DFT-r2SCAN predicts that Zn substituting for Al in Sc2VAlO6 (R3) (1 in 4) has a total magnetic moment per cell of 7 μ_B and a largest on-site spin moment of 1.586 μ_B.

DFT-HSE06 predicts that the (11-20) surface of In5N2As2Sb (R3m) (4.0 Å film) has a calculated band gap of 2.05 eV.

DFT-r2SCAN predicts that CaCu₇O₁₂ (Im3̄) has a lattice constant a of 7.208 Å.

AM05 predicts that the neutral point defect Au_Ag (site 2 of 2) in PdAu₁₂Ag₃ (P4/mmm) (32-site supercell) has a density of states N(E) averaged over approximately EF ± 0.4 eV of 0.305 states/eV per atom.

DFT-r2SCAN gives the (010) face of Be₂ZnTe₃ (Cc) (t_film = 6.1 Å) a calculated band gap of 1.81 eV.

SOGGA gives the (112̄0) face of MgAgCl₃ (R3̄) (t_film = 6.5 Å) an ionization energy of 6.88 eV.

HSE03 predicts that HgZn₃Se₂Te₂ (P3m1) has a calculated largest eigenvalue gap in the neighborhood of the Fermi level of 0.366 eV and a calculated energy gap between occupied and unoccupied states of 0.366 eV.

When Ta2PdS6 (C2/m) is measured, a = 11.787, b = 3.272, c = 9.971 Å (diffraction, on the paper's own axes). r²SCAN+D3(BJ) predicts that Ta₂PdS₆ (C2/m) has a lattice constant a of 11.83 Å, a length of lattice vector b of 3.277 Å, a length of lattice vector c of 9.966 Å, a ρ of 6.292 g/cm³, a mean NN distance of 2.399 Å and a lattice parameter β (conventional cell) of 115.5 °.

SevenNet-0 (machine-learned potential) gives the (110) face of Mg₈La (I4/mmm) (t_film = 6.8 Å) an E_surf of 0.58 J/m^2.

DFT-PBEsol gives the (110) surface of Au3Cu2Ge (P4/mmm) (4.4 Å film) (remark: doubtful) a density of states N(E) averaged over approximately EF ± 0.2 eV of 0.340 states/eV per atom.

HISS gives the neutral point defect V_C (site 2 of 2) in Hf₈C₃N₃S₂ (P3̄m1) (48-site supercell) a density of states N(E) averaged over approximately EF ± 0.4 eV of 0.221 states/eV per atom.

DFT-PBEsol gives SrPd₄Si₄ (I4/m) (remark: without LO-TO splitting) a highest phonon wavenumber at q = 0 (without LO–TO splitting) of 412 cm^-1.

DFT-HSE06 predicts that ordered Cd₀.₅Zn₀.₅Te (Pmc2₁) has a calculated band gap of 1.77 eV.

rev-vdW-DF2 predicts that the (110) face of CaZn (Pm3̄m) (t_film = 5.1 Å) has an electron work function of 3.08 eV.

DFT-r2SCAN gives Mn substituting for Co (next to 6 Co, 2 Ni and 4 Pd) in Co3PdNi4 (Pmm2) (1 in 12) a density of states N(E) averaged over approximately EF ± 0.4 eV of 0.942 states/eV per atom, a spin polarization P close to the Fermi level of -70.65 %, a total magnetic moment per cell of 37.65 μ_B and a largest on-site spin moment of 3.742 μ_B.

HISS+SOC gives the (100) face of BaInGa₂Ge (C2) (t_film = 9.7 Å) a calculated band gap of 0.00 eV.

DFT-HSE06 gives the (101̄0) face of TiRuP (P6̄2m) (t_film = 10.7 Å) an electron work function of 3.86 eV.

DFT-r2SCAN predicts that the neutral point defect V_Ba in BaTeSe₂ (C2/c) (32-atom supercell, elemental reference states) has an E_f of 6.09 eV.

optPBE-vdW predicts that the (100) face of YNbSi (I4/mmm) (t_film = 7.9 Å) has an electron work function of 3.72 eV.

DFT-PBEsol predicts that Mn4PdNi5 (Pmmm) has a formation energy from the elements of 0.03 eV per atom.

DFT-r2SCAN gives the (010) surface of KMnF4 (P21/c) (7.7 Å film) an E_vac − E_CBM of 3.97 eV.

DFT (LDA) predicts that the point defect Sc_Mg in Ca₂MgCu₄ (I4/mcm) (1 out of 4) has a density of states N(E) averaged over approximately EF ± 0.4 eV of 0.527 states/eV per atom.

HISS predicts that the (100) surface of ZrGa2Al (I-4m2) (7.7 Å film) has a calculated band gap of 0.00 eV.

DFT-r2SCAN predicts that the (010) face of Ba₂HgAsSb (P2₁/m) (t_film = 9.4 Å) has an E_surf of 0.59 J/m^2.